Q: What does HSE06@PBE give for Rb2TlBiCl6 (space group Fm-3m)?
A: The theoretical electronic band gap is 2.38 eV.

Q: What does DFT-PBE give for Hg4Zn4S3Te5 (space group P3m1) (+3.6% uniaxial strain along [1-100])?
A: The theoretical electronic band gap is 0.00 eV.

Q: What does GW (G0W0 from PBE) give for Sc3AlO6 (space group R3) (lattice fixed to that of Ga3AlO6)?
A: The theoretical electronic band gap is 7.08 eV.

Q: What does DFT-r2SCAN give for Mo2CuNiAl8 (space group P4/mmm)?
A: The theoretical electronic band gap is 0.00 eV.

Q: What does DFT-PBEsol give for CaMoO3 (space group Cmcm) (-1.5% biaxial strain parallel to (001))?
A: The theoretical electronic band gap is 0.00 eV.

Task: estimate the r2SCAN+D3(BJ) result for VOCl (space group Pmmn) (-0.8% biaxial strain parallel to (001)) (remark: doubtful: the gap is so narrow that the bands may be crossed or inverted).
Answer: theoretical electronic band gap 0.13 eV
In experiments on unstrained VOCl (Pmmn), the band gap is 2.0 eV.

Q: What does DFT-PBE give for orthorhombic perovskite BaPbO3 (+2.4% (001) biaxial strain, out-of-plane dimension fixed) (remark: doubtful: the gap is so narrow that the bands may be crossed or inverted)?
A: The theoretical electronic band gap is 0.13 eV.

Task: estimate the GLLB-SC result for HfSiO4 (space group I-4m2) (on the lattice of HfTiO4).
Answer: theoretical electronic band gap 6.31 eV
Measurements on unstrained HfSiO4 (amorphous) find a band gap of 6.0 eV.

Task: estimate the HSE06@PBE result for SnSi5C6 (space group Cm).
Answer: theoretical electronic band gap 1.77 eV

Task: estimate the DFT-PBEsol result for TiPt3S6Se2 (space group P3m1).
Answer: theoretical electronic band gap 0.00 eV

Q: What does GW (G0W0 from PBE) give for ScInSe2Te (space group R3m)?
A: The theoretical electronic band gap is 0.76 eV.

Task: estimate the WC result for MgSn2O5 (space group Cmcm) (at a pressure of 5 GPa).
Answer: theoretical electronic band gap 2.00 eV

Task: estimate the HSE06@PBE result for Cs2ZrBr3I3 (space group R3m) (+3% (0001) biaxial strain, out-of-plane dimension fixed).
Answer: theoretical electronic band gap 3.40 eV

Q: What does DFT-HSE06 give for InGaS2 (space group P-6m2) (at a pressure of 1 GPa)?
A: The theoretical electronic band gap is 1.92 eV.

Q: What does DFT-PBE give for Ca2ZrTiO6 (space group I4/m)?
A: The theoretical electronic band gap is 2.88 eV.

Q: What does DFT-PBEsol give for CuAgCr2Ti2S8 (space group Imm2) (+2% uniaxial strain along [100])?
A: The theoretical electronic band gap is 0.00 eV.

Q: What does SCAN give for Nb2S5 (space group I4/mmm) (at a pressure of 4 GPa)?
A: The theoretical electronic band gap is 0.00 eV.

Q: What does DFT-HSE06 give for La5Pb3Cl (space group P63/mcm)?
A: The theoretical electronic band gap is 0.00 eV.

Q: What does DFT-PBE give for hexagonal K3Bi (space group P63/mmc)?
A: The theoretical electronic band gap is 0.00 eV.

Q: What does GFN1-xTB (tight binding) give for GeSi13 (space group R3m) (uniaxial strain ε = -1% along [1-100])?
A: The theoretical electronic band gap is 0.44 eV.

Task: estimate the DFT-PBE result for AgBiSe2 (space group P3m1).
Answer: theoretical electronic band gap 1.00 eV
Experimentally, AgBiSe2 (P-3m1) has a band gap of 0.6 eV (at an unstated temperature).

Task: estimate the DFT-r2SCAN result for BaSrTi2O6 (space group Cm) (+4.5% biaxial strain in the (001) plane, other dimensions held).
Answer: theoretical electronic band gap 2.90 eV
Experimentally, BaSrTi2O6 (alloy, Pm-3m) has a band gap of 3.46 eV (film, optical absorption edge).

Q: What does DFT-r2SCAN give for Mg2HgIn2Ga (space group Pm) (on the lattice of Mg2HgIn2Pb)?
A: The theoretical electronic band gap is 0.00 eV.

Q: What does optB88-vdW give for Bi3SbTe6 (space group Pm)?
A: The theoretical electronic band gap is 0.39 eV.

Q: What does SCAN give for HfTiSiGe (space group Pmm2) (at a pressure of 8 GPa)?
A: The theoretical electronic band gap is 0.00 eV.

Q: What does PBE+D3(BJ) give for Na6O2ClBr (space group P4/mmm)?
A: The theoretical electronic band gap is 1.97 eV.

Task: estimate the DFT-PBEsol result for Y6ScInN8 (space group C2/m).
Answer: theoretical electronic band gap 0.43 eV

Q: What does DFT (LDA) give for WTiSSe3 (space group P3m1) (-1.5% biaxial strain in the (0001) plane)?
A: The theoretical electronic band gap is 0.00 eV.

Q: What does r2SCAN+D3(BJ) give for In5Ga3Se5S3 (space group Pm) (+2% biaxial strain in the (001) plane)?
A: The theoretical electronic band gap is 0.72 eV.

Q: What does PBE0@PBE give for SnGe2Si3N8 (space group C2)?
A: The theoretical electronic band gap is 4.50 eV.

Q: What does HSEsol give for Sn2S3Se (space group P2/m)?
A: The theoretical electronic band gap is 1.50 eV.

Task: estimate the DFT-PBE result for In3ScO6 (space group R3) (-0.75% biaxial strain parallel to (0001)).
Answer: theoretical electronic band gap 1.88 eV